Computed values

Calculations on CsLi3S2 [P-3m1] (-2% biaxial strain in the (0001) plane) with DFT-PBE yield a mean atomic volume of 33.0 Å^3/atom.

Calculations on Fe$_{2}$Ni$_{5}$ [C2/m, no. 12] ((001) in-plane biaxial strain of +4.5%) with DFT-PBE yield a net magnetization of 1.24 μ_B/atom.

Experiment gives GeTe (Fm-3m) a volume of 26.81 Å³/atom (diffraction). With DFT-r2SCAN, we obtain for rhombohedral GeTe a mean atomic volume of 27.9 Å^3/atom.

Calculations on Al$_{2}$C$_{4}$Ti$_{3}$W$_{3}$ [P-3m1, no. 164] with DFT-PBE yield a density of states N(E) averaged over approximately E$_{F}$ ± 0.4 eV of 0.356 states/eV per atom.

With DFT-r2SCAN, we obtain for F$_{2}$Zn [Fm-3m, no. 225] a ΔE relative to the rutile structure of 123.0 meV atom⁻¹.

Calculations on Cr2OTeBr2 [Pmm2] with rev-vdW-DF2 yield an enthalpy of formation of -0.70 eV/atom.

Experimentally, Cd0.75Zn0.25O (alloy, Fm-3m) has an optical gap of 2.8 eV. Calculations on ordered Cd$_{0.75}$Zn$_{0.25}$O [P-6m2, no. 187] with DFT (LDA) yield a calculated band gap of 0.00 eV.

Calculations on MgO$_{8}$W$_{2}$Zn [P2, no. 3] (P = 4 GPa) with B3LYP yield a calculated minimum direct band gap of 4.723 eV.

With rev-vdW-DF2, we obtain for ordered MoS$_{0.5}$Te$_{1.5}$ [P-6m2, no. 187] (ordering with P3m1 symmetry, 12% of pairs unlike) a total energy with respect to the P3m1 configuration with 22% unlike-atom pairs of 10.73 meV atom⁻¹.

With DFT-PBE, we obtain for Ag2TaNbO6 [P4/mmm] a volumetric mass density of 7.637 g cm⁻³, an avg. NN distance r$_{NN}$ of 2.161 Å, an a-axis lattice constant of 5.647 Å, a c-axis lattice parameter of 3.993 Å and a ⟨d⟩ from the Ag site to its 12 NNs of 2.823 Å.

With PBE+U, we obtain for Cs3Mn2VO8 [P-3m1] a mean atomic volume of 17.8 Å^3/atom.

Calculations on O$_{6}$Sr$_{2}$TiZr [P4/mmm, no. 123] with DFT-PBEsol yield an enthalpy of formation of -3.28 eV/atom.

With DFT-PBEsol, we obtain for Al$_{2}$InN$_{5}$Sc$_{2}$ [C2/c, no. 15] (remark: doubtful) an orientationally averaged effective hole mass (harmonic average) of 0.526 m_0.

With WC, we obtain for Al$_{2}$O$_{4}$Zn spinel (uniaxially strained by -2.4% along [001]) a calculated band gap of 3.79 eV.

Calculations on Hf$_{2}$O$_{8}$SiSn [Immm, no. 71] with DFT-r2SCAN yield an electron effective mass of 0.41 m_0.

Calculations on Ge$_{4}$NiRu [R-3m, no. 166] (uniaxially strained by +2% along [11-20]) with DFT-PBEsol yield a c-axis lattice parameter of 19.99 Å, a volumetric mass density of 7.795 g cm⁻³, an avg. NN distance r$_{NN}$ of 2.462 Å, a shortest Ni–X distance (X in the first shell) of 2.443 Å, a longest Ni–neighbour distance in the first coordination sphere of 2.495 Å and an average transverse strain of -0.824 %.